C6H11NO4 (C2): theory against experiment

Volume: calculated: r2SCAN+rVV10 8.11 Å³/atom | measured: 8.92 Å³/atom (292 K, diffraction)